First-principles data

| compound | space group | case | functional | remark | result | measured |
|---|---|---|---|---|---|---|
| zinc metastannate (0 0 1) surface | C2/m | d_slab = 17.7 Å | PBEsol | - | ⟨dNN⟩ 1.953 Å; slab thickness between the outermost nuclei 16.46 Å; minimum nearest-neighbour distance 1.872 Å | - |
| FeCo2Zn | P4/mmm | (110) surface, 4.0 Å film | PBE | - | density of states N(E) averaged over approximately EF ± 0.2 eV 0.922 states/eV per atom; spin polarization ratio near the Fermi energy -68.82 %; largest atomic spin magnetic moment 2.824 Bohr magnetons | - |
| BaSr2CdGe4Si | Cm | - | r²SCAN | doubtful: it includes the strain energy of another functional's geometry | mixing energy relative to Sr3CdGe4Si and Ba3CdGe4Si in the Cm structure 10.60 meV/atom | - |
| SnSi3S4Se4 | - | 2D form | PBE | - | average in-plane Young's modulus Y2D 82.22 N/m | - |
| lacunar spinel GaTa4Se8 | - | substitutional niobium impurity at the tantalum site, 6.25% Nb doping | r²SCAN | doubtful: the cells may differ in a second way, such as a distortion that only some of them made, so their differences needn't come from the stated change | cell length a 10.46 Å; mean distance between the dopant and its 9 nearest neighbours 2.781 Å; atomic volume change ΔΩ/Ω0 0.273 % | - |
| Sn3GeO8 | P2/m | neutral interstitial lithium, supercell size: 24 atoms, reference: pure elements | PBEsol | doubtful: it includes the strain energy of another functional's geometry | defect formation energy -1.35 eV | - |
| YPdGe | F-43m | - | PBE | - | cell length a 6.430 Å; crystal density 6.696 g/cm^3; ⟨dNN⟩ 2.784 Å; minimum nearest-neighbour distance 2.784 Å | - |
| Zn2SSe | P3m1 | (11-20) surface, 7.9 Å film | PET-OMAD-S (machine-learned potential) | - | surface formation energy 0.37 J/m2 | - |
| HfTe2 | P-3m1 | sheet, 3 layers | SCAN | - | density of states N(E) averaged over approximately EF ± 0.2 eV 0.236 states/eV per atom | - |
| RbLiF2 (0 0 1) surface | C2/c | d_slab = 7.7 Å | PET-OMat-S (machine-learned potential) | - | surface formation energy 0.37 J/m2 | - |
| TiNb2TaSi4 | Pmm2 | neutral titanium-on-niobium antisite (next to 6 Si and 4 Ti), 32-atom supercell | PBEsol | - | mean radial displacement of the defect's first coordination shell (positive outward) -0.027 Å; maximum atomic displacement in the host lattice 0.080 Å | - |
| tetragonal chalcocite (copper(I) sulfide) | - | (0 0 1) facet, d_slab = 13.0 Å | PBEsol | - | ionization energy 4.57 eV | - |
| cubic Cs3AlF6 | Fm-3m | (110) surface, 13.0 Å film | r²SCAN | - | surface formation energy 0.28 J/m2 | - |
| ilmenite magnesium metastannate | - | - | LDA | - | computed lowest direct bandgap 2.696 eV | - |
| MgCdZnO3 | P3m1 | substitutional chlorine impurity at the oxygen site (site 5 of 6), 1 out of 18 | PBE | doubtful: it includes the strain energy of another functional's geometry | substitution energy 1.71 eV | - |
| silver pertechnetate | I41/a | - | LDA | - | cell length a 5.141 Å; c 11.06 Å; crystal density 6.128 g/cm^3; ⟨dNN⟩ 1.833 Å; minimum nearest-neighbour distance 1.725 Å | a = 5.303, c = 11.81 Å (100 K, diffraction) |
| PtNiSi2 (1 0 0) surface | Pmn21 | d_slab = 3.5 Å | LDA | - | density of states N(E) averaged over approximately EF ± 0.2 eV 0.734 states/eV per atom | - |
| CdZnSSe | Pmc21 | (010) surface, 14.1 Å film | r²SCAN | - | ionization energy 5.89 eV | - |
| Cd4ZnTe5 | Cm | neutral tellurium monovacancy (site 1 of 5), 30-atom supercell | HSE06@PBE | - | computed max. energy gap near EF 1.385 eV; computed energy gap between occupied and unoccupied states 1.385 eV | Cd0.8Zn0.2Te (alloy, F-43m): optical gap = 1.57 eV (300 K, transmission cut-on energy, optical transmission) |
| ScHf5 | P-62m | - | SevenNet-l3i5 (machine-learned potential) | - | V/N 22.7 Å³ per atom | - |
| Al6As5P (0 1 0) surface | Cm | d_slab = 6.0 Å | HSE06@PBE | - | ionization energy 5.85 eV | - |
| CaCd2As2 (11-20) surface | P-3m1 | d_slab = 4.5 Å | MS2 | doubtful: it includes the strain energy of another functional's geometry | surface formation energy 0.65 J/m2 | - |
| InGa2AlSb4 (11-20) surface | R3m | d_slab = 6.6 Å | r²SCAN | - | electron affinity 4.60 eV | - |
| zirconium titanate (0 0 1) surface | P21 | d_slab = 10.3 Å | HSE06 | - | ionization energy 5.25 eV | - |